Calculated properties

| Compound | Space group | Case | experiment | Theory | Remark | Result |
|---|---|---|---|---|---|---|
| orthorhombic Al<sub>2</sub>Co<sub>2</sub>Fe<sub>2</sub>O<sub>9</sub> | Pbam, #55 | - | - | PBE+U | - | atomic volume 12 A^3/atom |
| trigonal MoWS<sub>2</sub>Se<sub>2</sub> | P3m1, #156 | under biaxial strain of -3.6% in the (0001) plane, other dimensions fixed | - | PBE+D3(BJ) | - | energy relative to the unstrained structure 42.87 meV atom⁻¹; ⟨σ<sub>∥</sub>⟩ (tension positive) -11.02 GPa |
| trigonal Ti<sub>5</sub>TaC<sub>4</sub>Si<sub>2</sub> | P-3m1, #164 | - | - | PET-OMat-S (machine-learned potential) | - | Voigt–Reuss–Hill shear modulus 127.4 GPa; polycrystalline Young's modulus (Hill) 313.2 GPa; elastic stiffness c11 342.6 GPa; elastic stiffness c12 107.0 GPa; elastic stiffness c13 116.5 GPa; elastic stiffness c33 370.9 GPa |
| Sr2ZrTiO6 | I4/m | - | - | DFT-PBE | doubtful: it includes the strain energy of another functional's geometry | ΔE (vs. P4/mmm phase) -26.25 meV atom⁻¹ |
| orthorhombic SnV<sub>2</sub>Ge | Pmmm, #47 | - | - | PET-OMat-S (machine-learned potential) | without LO-TO splitting | maximum zone-center phonon frequency (no LO-TO splitting) 322 cm-1 |
| antiperovskite Na<sub>3</sub>OBr | - | - | a = 4.566 Å (295 K, powder X-ray diffraction) | DFT-PBE | - | unit cell dimension a 4.608 Å; ρ<sub>calc</sub> 2.797 g/cm³; mean NN distance 2.495 Å |
| tetragonal MgSn<sub>5</sub>O<sub>6</sub> | P4mm, #99 | (001) plane strained biaxially by +0.75% | - | DFT (LDA) | - | hole conductivity effective mass (directional harmonic mean) 1.649 m₀; energy relative to the unstrained structure 1.038 meV atom⁻¹; ⟨σ<sub>∥</sub>⟩ (tension positive) 1.257 GPa |
| rhombohedral Bi | R-3m, #166 | (0001) plane strained biaxially by +0.75% | - | DFT-PBEsol | - | energy relative to the unstrained structure 0.793 meV atom⁻¹; ⟨σ<sub>∥</sub>⟩ (tension positive) 0.557 GPa |
| w-BN | - | -1.2% uniaxial deformation along [1-100] | unstrained BN (w-BN, P63mc): a = 2.55, c = 4.213 Å (298 K, X-ray structural analysis); unstrained BN (wurtzite, P63mc): density 3.48 g/cm³ (300 K) | DFT-PBE | - | unit cell dimension a 2.533 Å; length of lattice vector c 4.228 Å; ρ<sub>calc</sub> 3.484 g/cm³; mean NN distance 1.554 Å; minimum first-shell coordination distance d<sub>min</sub> of B 1.554 Å; distance from B to its farthest first-shell neighbor 1.583 Å |
| monoclinic AlGa<sub>2</sub>In<sub>3</sub>N<sub>6</sub> | Cm, #8 | -0.5% uniaxial deformation along [001] | - | SevenNet-0 (machine-learned potential) | - | energy relative to the unstrained structure 0.177 meV atom⁻¹; σ (uniaxial, tension positive) -0.834 GPa |
| orthorhombic VBaO<sub>2</sub>S | Pmm2, #25 | +2.25% uniaxial deformation along [010] | - | DFT-r2SCAN | - | N(E) within ~0.2 eV of E<sub>F</sub> 0.293 states/eV per atom; spin polarization near E<sub>F</sub> 99.00 %; largest atomic spin magnetic moment 1.000 μB |
| monoclinic TaAlO<sub>4</sub> | Pc, #7 | - | - | HSE06@PBE | - | theoretical min. direct gap 5.284 eV |
| hexagonal Pd<sub>4</sub>GeSi | P-6, #174 | - | - | DFT-PBE | doubtful: it includes the strain energy of another functional's geometry | enthalpy of formation -0.6 eV per atom |
| open-framework Si (Si24) | Cmcm, #63 | -3.6% uniaxial deformation along [010] | unstrained Si (Fd-3m): hole mass 0.49 m_e (300 K) | vdW-DF-C09 | doubtful: the gap is so narrow that the bands may be inverted | hole conductivity effective mass (directional harmonic mean) 0.293 m₀ |
| tetragonal BiTaK<sub>2</sub>O<sub>6</sub> | P4/mmm, #123 | - | - | SCAN | doubtful | N(E) within ~0.2 eV of E<sub>F</sub> 0.119 states/eV per atom |
| rock-salt ZrN | Fm-3m, #225 | - | shear modulus 159 GPa (NaCl type), Young's modulus 510 GPa (fcc), C11 471 GPa (295 K, neutron scattering), C12 88 GPa (295 K, neutron scattering) | AM05 | - | N(E) within ~0.2 eV of E<sub>F</sub> 0.327 states/eV per atom; average electron speed at the Fermi level 10.34 10⁵ m/s; Voigt–Reuss–Hill shear modulus 159.4 GPa; polycrystalline Young's modulus (Hill) 399.1 GPa; elastic stiffness c11 585.8 GPa; elastic stiffness c12 108.8 GPa |